First-principles data

Li2O in P42/mnm / r²SCAN / bulk modulus: 69.5 GPa [measured: Li2O (antifluorite (alpha), Fm-3m): bulk modulus 75 GPa (powder XRD under pressure)]